Task: estimate the r²SCAN result for ThFeCo4 [P-6m2].
Answer: net magnetic moment μ 1.4 μB/atom

Task: estimate the r2SCAN+U result for 12R-Rb2LiFeF6 (remark: the magnetic order is undecided).
Answer: net magnetic moment μ 0.0 μB/atom

Task: estimate the r²SCAN result for Ba3In2O5Cl2 [I4/mmm].
Answer: net magnetic moment μ 0.0 μB/atom

Q: What does r²SCAN give for BiRu2O7 [I212121]?
A: The net magnetic moment μ is 0.0 μB/atom.

Q: What does HSE give for Magnéli phase tetravanadium heptoxide?
A: The net magnetic moment μ is 0.0 μB/atom.

Task: estimate the r²SCAN result for MnCoB [Fmmm].
Answer: net magnetic moment μ 0.6 μB/atom

Q: What does r2SCAN+rVV10 give for Sr2Bi2S5 [Pnma]?
A: The net magnetic moment μ is 0.0 μB/atom.

Task: estimate the r²SCAN result for Ni5O4(AsO4)2 [C2/m].
Answer: net magnetic moment μ 0.0 μB/atom

Task: estimate the HSE06+D3 result for CaCo4(TeO3)4Cl2 [C2/c] (remark: the magnetic order is undecided).
Answer: net magnetic moment μ 0.0 μB/atom

In experiments on CrSb2 (I4/mcm), the saturation moment per atom is 0.4 μB (saturation moment).
Q: What does r²SCAN give for CrSb2 [Pnnm]?
A: The net magnetic moment μ is 0.0 μB/atom.

Q: What does r²SCAN give for Lu2Fe2Cl [P63/mmc] (remark: the magnetic order is undecided)?
A: The net magnetic moment μ is 0.4 μB/atom.

Q: What does r2SCAN+rVV10 give for BaTeS3 [Pnma]?
A: The net magnetic moment μ is 0.0 μB/atom.